We ran DFT-HSE06 on TaGa2Al3 (P-4m2) and found that its volume is 16.9 Å³/atom. When HfTiAu2 (P4mm) (at 5 GPa) is calculated with r2SCAN+SOC, the volume is 17.4 Å³/atom. When CsVTe2 (C2/c) is calculated with HSE12s, the volume is 44.0 Å³/atom. Measurements on unstrained SnSe (Fm-3m) find a volume of 27.27 Å³/atom (diffraction). We ran DFT-r2SCAN on rock-salt SnSe (Fm-3m) (+1.2% uniaxial strain along [110]) and found that its volume is 27.3 Å³/atom. When GaPO4 (C2221) is measured, the volume is 13.89 Å³/atom (diffraction). We ran r2SCAN-L on orthorhombic GaPO₄ (C222₁) and found that its volume is 13.7 Å³/atom. We ran PET-OMat-S (machine-learned potential) on hexagonal intermetallic BaPt₅ (P6/mmm) and found that its volume is 19.9 Å³/atom. We ran DFT-PBEsol on monoclinic Pb₃S₂Cl₂ (C2/m) and found that its volume is 31.0 Å³/atom. When tetragonal cadmium beryllium sulfide (Cd₄BeS₅) (I-4m2) is calculated with DFT-r2SCAN, the volume is 22.9 Å³/atom.